ordered Ga<sub>0.75</sub>Al<sub>0.25</sub>Sb<sub>0.25</sub>As<sub>0.75</sub> [#156] by optB88-vdW (remark: without LO-TO splitting) → highest phonon wavenumber at q = 0 (without LO–TO splitting) 345 cm⁻¹
GaAl3AsSb3 [Amm2] by PET-OMAD-S (machine-learned potential) (remark: without LO-TO splitting) → highest phonon wavenumber at q = 0 (without LO–TO splitting) 347 cm⁻¹
Mg<sub>2</sub>PdNi intermetallic [#123] by vdW-DF2 (remark: doubtful: it relaxed to a cell whose proportions differ from the given one's by over 8%; without LO-TO splitting) → highest phonon wavenumber at q = 0 (without LO–TO splitting) 280 cm⁻¹
barium cadmium tin telluride BaCdSn<sub>2</sub>Te<sub>4</sub> [#10] by DFT-PBEsol (remark: without LO-TO splitting) → highest phonon wavenumber at q = 0 (without LO–TO splitting) 130 cm⁻¹
Ga6Si5 [R-3c] by DFT-PBEsol (remark: without LO-TO splitting) → highest phonon wavenumber at q = 0 (without LO–TO splitting) 408 cm⁻¹
ZnTe [F-43m], +1.5% shear strain between [110] and [001] by DFT-PBEsol (remark: without LO-TO splitting) → highest phonon wavenumber at q = 0 (without LO–TO splitting) 184 cm⁻¹; vs experiment: unstrained ZnTe (zinc blende, F-43m): highest zone-centre phonon 177 cm⁻¹ (single crystal, 300 K, off-resonance Raman)
Ti<sub>4</sub>IrZn<sub>3</sub> intermetallic [#123] by DFT-HSE06 (remark: without LO-TO splitting) → highest phonon wavenumber at q = 0 (without LO–TO splitting) 307 cm⁻¹
indium aluminum gallium nitride InAl<sub>3</sub>Ga<sub>2</sub>N<sub>6</sub> [#8], -3% biaxial strain in the (001) plane by DFT-r2SCAN (remark: without LO-TO splitting) → highest phonon wavenumber at q = 0 (without LO–TO splitting) 809 cm⁻¹
scandium titanium niobium germanide Sc<sub>2</sub>TiNbGe<sub>2</sub> [#115] by PET-OMat-S (machine-learned potential) (remark: without LO-TO splitting) → highest phonon wavenumber at q = 0 (without LO–TO splitting) 291 cm⁻¹
VCrIr<sub>3</sub>Mn<sub>3</sub> intermetallic [#187] by DFT-r2SCAN (remark: doubtful: a missing or small moment may come from starting with too little spin, or none; without LO-TO splitting) → highest phonon wavenumber at q = 0 (without LO–TO splitting) 283 cm⁻¹
lutetium bismuth oxide LuBiO<sub>4</sub> [#15] by DFT-r2SCAN (remark: without LO-TO splitting) → highest phonon wavenumber at q = 0 (without LO–TO splitting) 642 cm⁻¹
lutetium sodium gallium sulfide LuNa<sub>2</sub>GaS<sub>4</sub> [#82], on the lattice of LuAg2GaS4 by PET-OMat-S (machine-learned potential) (remark: without LO-TO splitting) → highest phonon wavenumber at q = 0 (without LO–TO splitting) 367 cm⁻¹
Sc<sub>2</sub>O<sub>2</sub>Se [#164] by DFT-PBEsol (remark: doubtful; without LO-TO splitting) → highest phonon wavenumber at q = 0 (without LO–TO splitting) 496 cm⁻¹
HfS2 [R-3m], at 0.5 GPa by vdW-DF2 (remark: without LO-TO splitting) → highest phonon wavenumber at q = 0 (without LO–TO splitting) 316 cm⁻¹; vs experiment: HfS2 (1T, P-3m1) at ambient pressure: highest zone-centre phonon 340.2 cm⁻¹ (300 K, Raman scattering)
lithium indium ditelluride [#164] by GAM (remark: without LO-TO splitting) → highest phonon wavenumber at q = 0 (without LO–TO splitting) 206 cm⁻¹
Cu2SiSe3 [Imm2] by PET-OMat-S (machine-learned potential) (remark: without LO-TO splitting) → highest phonon wavenumber at q = 0 (without LO–TO splitting) 406 cm⁻¹
Rh<sub>2</sub>In<sub>2</sub>Sn intermetallic [#164], -3% biaxial strain in the (0001) plane by SevenNet-l3i5 (machine-learned potential) (remark: without LO-TO splitting) → highest phonon wavenumber at q = 0 (without LO–TO splitting) 171 cm⁻¹
titanium gallium silicide TiGaSi [#63], at 3 GPa by DFT-PBEsol (remark: without LO-TO splitting) → highest phonon wavenumber at q = 0 (without LO–TO splitting) 412 cm⁻¹
gallium aluminum bismuth antimonide Ga<sub>3</sub>Al<sub>2</sub>Bi<sub>3</sub>Sb<sub>2</sub> [#5] by SevenNet-l3i5 (machine-learned potential) (remark: without LO-TO splitting) → highest phonon wavenumber at q = 0 (without LO–TO splitting) 228 cm⁻¹
Cd3ZnTe3S [Pmm2] by PET-OMat-S (machine-learned potential) (remark: without LO-TO splitting) → highest phonon wavenumber at q = 0 (without LO–TO splitting) 241 cm⁻¹
Ba<sub>2</sub>PtGa intermetallic [#160] by SevenNet-l3i5 (machine-learned potential) (remark: without LO-TO splitting) → highest phonon wavenumber at q = 0 (without LO–TO splitting) 148 cm⁻¹
barium copper oxide Ba<sub>2</sub>CuO<sub>3</sub> [#71], +0.75% biaxial strain in the (001) plane by MACE-MPA-0 (machine-learned potential) (remark: without LO-TO splitting) → highest phonon wavenumber at q = 0 (without LO–TO splitting) 449 cm⁻¹
WSi5C6 [C222] by PET-OMat-S (machine-learned potential) (remark: without LO-TO splitting) → highest phonon wavenumber at q = 0 (without LO–TO splitting) 795 cm⁻¹
ordered Rb<sub>0.5</sub>Li<sub>0.5</sub>IO<sub>3</sub> [#6] by SevenNet-l3i5 (machine-learned potential) (remark: without LO-TO splitting) → highest phonon wavenumber at q = 0 (without LO–TO splitting) 786 cm⁻¹
potassium copper oxide K<sub>3</sub>CuO<sub>2</sub> [#72] by DFT-r2SCAN (remark: without LO-TO splitting) → highest phonon wavenumber at q = 0 (without LO–TO splitting) 527 cm⁻¹
Ga7P4Sb3 [R3m] by DFT-PBEsol (remark: without LO-TO splitting) → highest phonon wavenumber at q = 0 (without LO–TO splitting) 353 cm⁻¹
potassium indium sulfide KInS [#11] by DFT-r2SCAN (remark: without LO-TO splitting) → highest phonon wavenumber at q = 0 (without LO–TO splitting) 224 cm⁻¹
β-plumbic oxide [#136], +1% biaxial strain in the (110) plane by PET-MAD-S 1.6+D3(BJ) (machine-learned potential) (remark: without LO-TO splitting) → highest phonon wavenumber at q = 0 (without LO–TO splitting) 633 cm⁻¹; vs experiment: unstrained PbO2 (P42/mnm): highest zone-centre phonon 653 cm⁻¹ (Raman)
lanthanum zinc arsenide LaZnAs [#194] by PET-MAD-S 1.6 (machine-learned potential) (remark: without LO-TO splitting) → highest phonon wavenumber at q = 0 (without LO–TO splitting) 220 cm⁻¹
strontium gold phosphide Sr<sub>2</sub>AuP [#166] by PET-OMAD-S (machine-learned potential) (remark: without LO-TO splitting) → highest phonon wavenumber at q = 0 (without LO–TO splitting) 212 cm⁻¹
B<sub>3</sub>As<sub>2</sub>Sb [#44], +2.4% biaxial strain in the (010) plane, other dimensions held by DFT-PBEsol (remark: without LO-TO splitting) → highest phonon wavenumber at q = 0 (without LO–TO splitting) 652 cm⁻¹
bismuth telluride BiTe<sub>2</sub> [#2] by rVV10 (remark: without LO-TO splitting) → highest phonon wavenumber at q = 0 (without LO–TO splitting) 111 cm⁻¹